compound  space group  case  experiment  theory  remark  result
AuGaO2  P63/mmc  neutral Ga-site vacancy (VGa), 32-site supercell, all Δμ = 0 relative to the elemental phases  -  PW91  doubtful: it includes the strain energy of another functional's geometry  ΔEf 6.59 eV
CsInSe3  P21/c  (1 0 0)-oriented surface, 8.0 Å thick film  -  r2SCAN+rVV10  -  electron affinity (EA) 2.73 eV
ordered TiSn0.5Ge0.5O4  P-1  -  -  MACE-MPA-0 (machine-learned potential)  -  elastic Debye temperature θD 661.6 K
CrSBr  Pmmn  neutral S-site vacancy (VS), 36-site supercell, all Δμ = 0 relative to the elemental phases  -  DFT-r2SCAN  doubtful: it includes the strain energy of another functional's geometry  ΔEf 2.91 eV
CoSbS  P213  (001) surface, 5.8 Å film  CoSbS (Pbca): optical gap = 0.62 eV (roughly, below 200 K, by extrapolating the optical absorption edge, on a single crystal)  DFT-PBEsol  doubtful: the gap is so narrow that the bands may be crossed or inverted  calculated minimum direct band gap 0.129 eV
PdAu  P4/nmm  (1 1 0)-oriented surface, 4.0 Å thick film  -  EAM (force field)  -  γ_surf 1.33 J/m2
Zr3Te2S  R32  -  -  DFT-PBEsol  doubtful: it includes the strain energy of another functional's geometry  formation energy per atom -1.14 eV per atom
Ga4Se3S  P3m1  neutral H interstitial, 32-atom cell, from the pure elements  -  PET-MAD-S 1.6+D3(BJ) (machine-learned potential)  -  ΔEf 1.02 eV
HfGeSiN4  Cc  -  -  DFT-PBEsol  -  conduction-band effective mass 0.35 mₑ
In4Sn  C2/m  (0 1 0)-oriented surface, 5.3 Å thick film  -  DFT (LDA)  doubtful: it includes the strain energy of another functional's geometry  γ_surf 0.58 J/m2
WS2  P63/mmc  -  formation enthalpy = -62 kcal/mol (298 K)  DFT (LDA)  -  formation energy per atom -1.04 eV per atom
ZrTa2C3  P-3m1  neutral C-site vacancy (VC) (next to 3 Ta and 3 Zr), 24-atom supercell  -  r2SCAN+SOC  -  N(E) within ~0.4 eV of EF 0.295 states/eV per atom
ZrO2  Pca21  (1 0 0)-oriented surface, 5.3 Å thick film  ZrO2 (phase not stated): electron affinity = 2.4 eV  HSE06@PBE  -  electron affinity (EA) 2.89 eV
GeSi2O6  C2  -  -  PBE0@PBE  -  calculated largest energy gap near the Fermi level 7.468 eV; calculated HOMO-LUMO energy gap ΔEHL 7.468 eV
L11 PtPd  -  (11-20)-oriented surface, 8.4 Å thick film  -  DFT-PBE  -  N(E) within ~0.2 eV of EF 2.057 states/eV per atom
HfZrC2  P4/nmm  (100) surface, 9.8 Å film  -  DFT-PBE  -  N(E) within ~0.2 eV of EF 0.352 states/eV per atom